tetradymite-type Sb2Te2Se: calculated and measured properties

### Volume
| source | value | notes |
|---|---|---|
| lab | 30.32 Å³/atom | 302 K, diffraction |
| revPBE+D3 | 28.92 Å³/atom | calculated |
| DFT (PBE) | 32.97 Å³/atom | calculated |
| vdW-DF2 | 36.08 Å³/atom | calculated |
| PET-OMat-S+D3(BJ) (machine-learned potential) | 30.04 Å³/atom | calculated |
| DFT (PBEsol) | 29.81 Å³/atom | calculated |
| MS2 | 30.51 Å³/atom | calculated |
| MACE-MPA-0+D3(BJ) (machine-learned potential) | 29.82 Å³/atom | calculated |
| SCAN+rVV10 | 30.74 Å³/atom | calculated |
| r²SCANh | 32.1 Å³/atom | calculated |
| HSE06+D3(BJ) | 28.68 Å³/atom | calculated |
| DFT (r2SCAN) | 32.34 Å³/atom | calculated |
| PBE+D3(BJ) | 29.68 Å³/atom | calculated |
| PBE0 | 32.21 Å³/atom | calculated |
| DFT-LDA | 29.23 Å³/atom | calculated |

### Highest zone-center phonon (calculated without LO-TO splitting)
| source | value | notes |
|---|---|---|
| lab | 168 cm⁻¹ | rhombohedral tetradymite-type, 300 K, polarised micro-Raman |
| r²SCAN+D3(BJ) | 185 cm⁻¹ | calculated |
| SevenNet-l3i5+D3(BJ) (machine-learned potential) | 185.9 cm⁻¹ | calculated |
| rev-vdW-DF2 | 173 cm⁻¹ | calculated |
| optPBE-vdW | 173 cm⁻¹ | calculated |
| PET-OMat-S+D3(BJ) (machine-learned potential) | 180.4 cm⁻¹ | calculated |
| PBE+D4 | 180.7 cm⁻¹ | calculated |
| DFT-LDA | 180.5 cm⁻¹ | calculated |
| vdW-DF3-opt2 | 174.2 cm⁻¹ | calculated |
| PBEsol+D3(BJ)-ATM | 181.4 cm⁻¹ | calculated |
| PBE+D3(BJ) | 179.9 cm⁻¹ | calculated |
| r²SCAN+rVV10 | 183.7 cm⁻¹ | calculated |
| rVV10 | 167.9 cm⁻¹ | calculated |
| SevenNet-0+D3(BJ) (machine-learned potential) | 176.1 cm⁻¹ | calculated |
| vdW-DF-C09 | 183 cm⁻¹ | calculated |

### Band gap
| source | value | notes |
|---|---|---|
| lab | 0.34 eV | 296 K, optical transmission |
| PBE+D3(BJ) | 0.00 eV | calculated |
| DFT (r2SCAN) | 0.35 eV | calculated |
| optB88-vdW | 0.00 eV | calculated |
| OFR2 | 0.09 eV | calculated |
| r²SCAN+D3(BJ) | 0.15 eV | calculated |
| r²SCAN+rVV10, corrected for spin-orbit coupling | 0.08 eV | calculated |
| PBE0 | 1.10 eV | calculated |
| DFT (PBEsol) | 0.00 eV | calculated |
| GW (G₀W₀@HSE06) | 0.38 eV | calculated |
| vdW-DF-cx | 0.00 eV | calculated |
| DFT-LDA | 0.00 eV | calculated |
| vdW-DF2 | 0.15 eV | calculated |
| WC | 0.00 eV | calculated |
| DFT (PBE) | 0.25 eV | calculated |